Simulation summary

HfMoC (Fmmm); PET-OMat-S (machine-learned potential); ΔH$_f$: -0.01 eV per atom
MoSnPb (Ima2); mBEEF; ΔH$_f$: 0.19 eV per atom
YTaAl$_4$ (F$\bar{4}$3m); optB88-vdW (remark: doubtful: it includes the strain energy of another functional's geometry); ΔH$_f$: -0.32 eV per atom
GaAl2N3 (I-4m2), -3% uniaxial strain along [001]; DFT (PBEsol); static dielectric constant κ: 9.0
ordered InGaTe$_{0.5}$Se$_{2.5}$ (Cm); rVV10; cell volume per atom: 28.0 Å^3/atom
Rh$_5$Cd (P4/mmm), +2.4% strain along [110], no Poisson relaxation; r²SCAN+rVV10; DOS near E$_F$ (about ±0.2 eV): 1.298 states/eV per atom; E(ε) − E(0): 9.237 meV/atom; tension-positive uniaxial stress: 8.157 GPa
rock-salt MgSe (Fm-3m); DFT-LDA; ΔH$_f$: -1.30 eV per atom; vs lab value: formation enthalpy -272 kJ/mol (NaCl type (B1), 298 K)
A15 V3Ge (Pm-3n), +2.4% uniaxial strain along [110]; SCAN+rVV10; cell volume per atom: 13.2 Å^3/atom; vs lab value: unstrained V3Ge (Pm-3n): volume 13.69 Å³/atom (diffraction)